Simulation summary

lead germanate (space group P3) by r²SCAN → elastic stiffness c44 20.1 GPa, elastic stiffness c66 21.5 GPa; vs measured: C44 22.3 GPa (298 K, ultrasonic), C66 21.3 GPa (298 K, ultrasonic pulse superposition)
rutile nickel difluoride (space group P42/mnm) by r²SCAN → elastic stiffness c44 44.3 GPa, elastic stiffness c66 106 GPa; vs measured: C44 46.5 GPa (300 K, ultrasonic pulse superposition), C66 99.4 GPa (300 K, ultrasonic pulse superposition)
layered perovskite distrontium ruthenate (space group I4/mmm) by r²SCAN → elastic stiffness c44 64.6 GPa, elastic stiffness c66 57.8 GPa; vs measured: C44 69.5 GPa (tetragonal layered perovskite, single crystal, 4 K, resonant ultrasound spectroscopy), C66 61.2 GPa (300 K, resonant ultrasound spectroscopy)
chromium germanium carbide MAX phase by r²SCAN → elastic stiffness c44 96.7 GPa, elastic stiffness c66 66.5 GPa
mercuric telluride (space group F-43m) by r²SCAN → elastic stiffness c44 20.6 GPa, elastic stiffness c66 20.6 GPa; vs measured: C44 20.4 GPa (single crystal, 290 K)